Simulation summary

Q: What does DFT (r2SCAN) give for Mo$_3$Sb (Pm$\bar{3}$n, #223)?
A: The magnetization M is 0.0 μB per atom.

Q: What does DFT (r2SCAN) give for Ti$_5$Mo$_2$Zn$_2$C$_6$ (R$\bar{3}$m, #166)?
A: The magnetization M is 0.0 μB per atom.

Q: What does DFT (r2SCAN) give for K$_3$NiO$_2$ (P4$_1$2$_1$2, #92) (remark: the magnetic order is undecided)?
A: The magnetization M is 0.2 μB per atom.

Q: What does r²SCAN+rVV10 give for ordered RuAs$_{0.5}$P$_{0.5}$ (P2$_1$/m, #11)?
A: The magnetization M is 0.0 μB per atom.

Q: What does DFT (r2SCAN) give for VCrFeCo3 (P3m1)?
A: The magnetization M is 1.6 μB per atom.

Q: What does DFT (r2SCAN) give for Zr$_4$C$_2$O (C2/m, #12)?
A: The magnetization M is 0.0 μB per atom.

Q: What does DFT (r2SCAN) give for TaTeCl$_3$ (P2/c, #13)?
A: The magnetization M is 0.0 μB per atom.

Q: What does DFT (r2SCAN) give for pyrochlore Gd$_2$Mo$_2$O$_7$ (remark: the magnetic order is undecided)?
A: The magnetization M is 1.6 μB per atom.
When Gd2Mo2O7 (Fd-3m) is measured, the saturation moment per atom is 1.436 μB (cubic pyrochlore, powder, 2.5 K, magnetisation).